DFT results

1. LiMgAs (F-43m): r²SCAN+rVV10 volume 19.4 Å³/atom
2. AlBeGeN₃ (Cmc2₁): r²SCAN volume 9.7 Å³/atom
3. Nb₅O₈Rb₂ (P4/mmm): r²SCAN volume 14.4 Å³/atom
4. B₄Bi₂Hf₈Pb₃Tl₃ (P6̄m2): r²SCAN+rVV10 volume 21.6 Å³/atom
5. GeMoO₅ (P2/c): r²SCAN+U+rVV10 volume 12.1 Å³/atom
6. tungstia (P1): r²SCAN volume 16.4 Å³/atom; vs measured: WO3 (P21/c): volume 13.22 Å³/atom (diffraction)
7. ordered Mg₀.₂Cd₀.₈Se (I4̄): r²SCAN+rVV10 volume 27.9 Å³/atom
8. Nb2Be17 (R-3m): r²SCAN-L volume 8.8 Å³/atom
9. Be13C5N2 (C2): r²SCANh volume 6.7 Å³/atom
10. Sn₃V (P4₂/mnm): r²SCAN volume 23.6 Å³/atom
11. CsY3Hf2O9 (R-3m): r²SCAN+rVV10 volume 14.5 Å³/atom
12. Zn3CrN4 (Pmn21): r²SCAN volume 11.3 Å³/atom
13. Te₄Zn₃ (C2/c): r²SCAN+rVV10 volume 29.5 Å³/atom
14. Ge₂N₂Nb (P6₃/mmc): r²SCAN volume 13.2 Å³/atom
15. BaCu₂O₄ (C2/m): r²SCAN+rVV10 volume 15.4 Å³/atom
16. AlMnSi₆₂ (R3m): r²SCANh volume 20.2 Å³/atom
17. MgO₁₂Rb₂Sb₄ (R3̄): r²SCAN+rVV10 volume 13.9 Å³/atom
18. delta-gallium sesquioxide: r²SCAN+U volume 9.9 Å³/atom; vs measured: Ga2O3 (C2/m): volume 10.44 Å³/atom (273 K, diffraction)
19. magnesium silicon diphosphide (P4̄m2): r²SCAN volume 20.8 Å³/atom; vs measured: MgSiP2 (I-42d): volume 20.65 Å³/atom (diffraction)
20. As₇Cu₄KO₃₂SSr₇ (Pm): r²SCAN+U volume 15.4 Å³/atom
21. Be₃₁InTe₃₂ (P4̄3m): r²SCAN volume 23.2 Å³/atom
22. Ca12HgO13 (I4/m): r²SCAN volume 13.8 Å³/atom
23. BeCa₂Sb₂ (I4̄2d): r²SCAN+rVV10 volume 25.8 Å³/atom
24. AlPS4 (P-42c): r²SCAN+rVV10 volume 24.0 Å³/atom; vs measured: AlPS4 (P222): volume 23.99 Å³/atom (diffraction)